Calculated properties

crystal & symmetry & system & method & result & experiment \\
\hline
La2W3O12 & C2/c & - & r²SCAN & rms displacement along one axis at 298 K (La) 0.080 Å; rms displacement along one axis at 298 K (W) 0.084 Å; rms displacement along one axis at 298 K (O) 0.111 Å & - \\
InAlF$_{6}$ & R$\bar{3}$, no. 148 & for T = 300 K & r²SCAN & frequency below which heat is carried in 100 nm grains (50%) 69 cm-1; frequency below which heat is carried in 100 nm grains (90%) 280 cm-1 & - \\
Ba2SiTe2Se2 & P21/m & at 300 K & r2SCAN+rVV10 & lattice thermal conductivity 1.1 W/(m K); isotopically pure lattice thermal conductivity 1.1 W/(m K); lattice thermal conductivity in 100 nm grains 0.86 W/(m K); lattice thermal diffusivity 0.94 mm²/s; isochoric heat capacity 1.18 MJ/(m³ K); heat capacity weighted anharmonic linewidth percent of frequency 2.1 & - \\
Li$_{2}$SrSiO$_{4}$ & P3$_{1}$21, no. 152 & - & r²SCAN & strongest Raman line 816 cm-1; strongest Raman line percent of area 52; strongest Raman line efficiency 34 ×10⁻⁹ per cm per sr; total Raman efficiency 66 ×10⁻⁹ per cm per sr; mean electronic permittivity 2.83 & - \\
ilmenite-type ZnSnO$_{3}$ & - & - & r²SCAN & band gap's slope at 300 K (by vibrations at a fixed lattice) -0.57 meV/K; band gap's zero point shift (by vibrations at a fixed lattice) -383 meV; band gap's shift at 300 K (by vibrations at a fixed lattice) -474 meV & - \\
Na2S·5H2O & Cmcm & - & r2SCAN and r2SCAN+rVV10 & static permittivity 6 & - \\
SrCdB$_{2}$O$_{5}$ & C2/c, no. 15 & for T = 300 K & r²SCAN & median free path (heat carriers) 28 nm; median speed (heat carriers) 2.5 km/s; median lifetime (heat carriers) 11 ps & - \\
β-PbO$_{2}$ & - & - & r²SCAN & volume 14 Å³/atom & volume = 13.88 Å³/atom (diffraction) \\
AgCr$_{2}$Se$_{4}$ & Fd$\bar{3}$m, no. 227 & - & r²SCAN & mean on site force constant (Ag) 78 N/m; mean on site force constant (Cr) 135 N/m; mean on site force constant (Se) 121 N/m & - \\
ZnBe2Se3 & Cc & - & r²SCAN & powder d 6.87 pm/V; largest d with pump and harmonic polarised alike 9.64 pm/V; Miller ratio 0.060 pm/V & - \\
BiSb3Te6 & R3m & - & r2SCAN+rVV10 and r2SCAN & strongest infrared line 63 cm-1; strongest infrared line's intensity 7316 km/mol; total infrared intensity 8000 km/mol; highest polar longitudinal frequency 171 cm-1 & - \\
Cu$_{2}$ZnGeTe$_{4}$ & I$\bar{4}$, no. 82 & for T = 300 K & r2SCAN+rVV10 & cubic forces at classical thermal displacements percent of harmonic 21; four phonon percent of heat carrying phonons scattering 16; tunnelling percent of conductivity 1 & - \\